Simulation summary

Crystal  Symmetry  Case  Theory  Remark  Result  measured
bertrandite (Be4Si2O7(OH)2)  -  -  SCAN  -  volume 8.8 Å³/atom  volume = 8.94 Å³/atom (diffraction)
Cl1 O1 Ti1  Pmmn, no. 59  -  revPBE+D3  -  elastic constant C33 37.7 GPa; elastic constant C44 24.9 GPa; elastic constant C66 47.8 GPa  -
NaCl-type LiH  -  -  MACE-MPA-0 (a learned potential that was trained on PBE), at its own relaxed structure and not DFT's  -  energy of formation -0.41 eV/atom  formation enthalpy = -21.6 kcal/mol, or -0.468 eV/atom (298 K, calorimetry)
Ge1 In2 Na2 S6  Cc, no. 9  geometry optimized at the r²SCAN+rVV10 level  HSE  -  calculated band gap 3.39 eV  band gap = 3.17 eV (powder, 298 K, UV-vis diffuse reflectance)
Cd1 Cs2 Ge3 Se8  P212121, no. 19  geometry optimized at the r²SCAN+rVV10 level  PBE0  -  calculated least direct gap 3.11 eV  band gap = 2.49 eV (orthorhombic)
perovskite KCoF3  Pm-3m  on the r2SCAN+U structure  r²SCAN+U with independent particles and r²SCAN+U's gap  -  electronic permittivity 2.36  electronic permittivity = 2.25 (cubic perovskite)
Ho1 Rh2  Fd-3m, no. 227  -  BEEF-vdW  -  energy of formation -0.76 eV/atom  -
Cl1 H4 N1  P-43m, no. 215  -  HSEsol  -  bulk modulus 28 GPa  Cl1 H4 N1 (solid, Pm-3m): bulk modulus = 17.8 GPa (298 K, adiabatic)
W5B21  P63/m  -  revPBE  -  lattice constant a 9.033 Å; lattice constant c 6.385 Å  -
Ca1 O1  -  -  optB88-vdW  -  calculated least direct gap 4.06 eV  smallest direct gap = 6.88 eV (NaCl structure, 2 K, at X)
fluorite CaF2  -  -  rVV10  without LO-TO splitting  top optical phonon 323 cm-1  highest zone-centre phonon = 320 cm⁻¹ (fluorite, Raman spectroscopy)
PrAs  Fm-3m  -  vdW-DF3-opt2  -  lattice constant a 6.041 Å  a = 6.01 Å (NaCl type, 298 K)
Pb2O3  P21/c  -  GGA-PBEsol  -  volume 15.4 Å³/atom  volume = 15.28 Å³/atom (diffraction)
L12 Pd3Pb  -  -  revPBE  -  lattice constant a 4.140 Å  a = 4.024 Å (cubic (fcc))
Zn3P2S8  P-4n2  -  OFR2  -  lattice constant a 7.741 Å; lattice constant c 9.086 Å  a = 7.823, c = 9.053 Å (diffraction)
As1 Cl1 Hg3 S4  P63mc, no. 186  at the r2SCAN geometry  DD-r²SCANH with spin-orbit coupling  -  calculated band gap 2.62 eV  band gap = 2.41 eV (optical absorption)
hcp Er  -  -  r²SCAN  4f moments left out  spin moment of Er 0.34 μB  ordered moment = 9 μB (hcp, for Er, neutron diffraction)
Cs1 Gd1 Te3 Zn1  Cmcm, no. 63  -  PBE+D3  -  calculated least direct gap 0.97 eV  band gap = 2.12 eV (orthorhombic, approximate)
cotunnite-type PbBr2  Pnma  -  GGA-PBEsol  -  volume 29.8 Å³/atom  volume = 30.32 Å³/atom (diffraction)
half-Heusler TiCoSb  F-43m  -  PBE+U  -  lattice constant a 5.883 Å  a = 5.882 Å (half-Heusler, MgAgAs type, ceramic, 300 K, X-ray powder diffraction with Ge standard)
Eu1 Se2  I4/mcm, no. 140  -  HSEsol  -  volume 25.8 Å³/atom  -
aragonite-type SrCO3  -  -  r²SCAN  -  lattice constant a 5.992 Å; lattice constant b 5.115 Å; lattice constant c 8.430 Å  a = 5.997, b = 5.09, c = 8.358 Å (diffraction, on the paper's own axes)
F1 Li1  -  -  HSEsol  -  electronic permittivity 1.99  electronic permittivity = 1.93 (low temperature)
o-LuFeO3  -  -  PBE+U  -  lattice constant a 5.597 Å; lattice constant b 7.692 Å; lattice constant c 5.252 Å  a = 5.215, b = 5.554, c = 7.564 Å (orthorhombic perovskite, Pbnm setting, powder XRD, on the paper's own axes)
rhombohedral LaAlO3  R-3c  -  revTPSS  -  isotropic shear modulus 109 GPa; isotropic Young's modulus 275 GPa; isotropic Poisson's ratio 0.264; elastic constant C11 345 GPa; elastic constant C12 139 GPa; elastic constant C13 97.5 GPa  C11 = 337 GPa (Brillouin scattering and ultrasound), C12 = 151 GPa (Brillouin scattering and ultrasound), C13 = 93 GPa (Brillouin scattering and ultrasound)
rock-salt RbCl  Fm-3m, no. 225  geometry optimized at the r²SCAN+rVV10 level  G0W0@PBE  -  calculated least direct gap 8.00 eV  band gap = 8.3 eV
Pb2 Pd1  I4/mcm, no. 140  -  PBE+D3  -  volume 23.2 Å³/atom  volume = 22.95 Å³/atom (diffraction)
Re2P  Pnma  -  PBE0  -  volume 13.4 Å³/atom  volume = 13.62 Å³/atom (diffraction)
brucite Mg(OH)2  P-3m1  on the r2SCAN+rVV10 structure  r²SCAN  of the electrons alone, at long wavelengths  refractive index 1.59; birefringence 0.00390  refractive index = 1.58 (brucite, at 589 nm), size of the birefringence = 0.02 (brucite, at 589 nm, uniaxial positive)
orthoferrite YbFeO3  Pnma  -  r²SCAN+D3  in its own antiferromagnetic order  net moment 0.00 μB/atom  saturation moment per atom = 0.009 μB (orthoferrite, in a saturating field, weak ferromagnetic moment of canted antiferromagnet)
pyrochlore Y2Ti2O7  Fd-3m  -  r²SCAN+D3  without LO-TO splitting  top optical phonon 793 cm-1  -
Fe2B2O5  P-1  -  PBE+D3  D3 may have made this false  spin moment of Fe 3.36 μB  -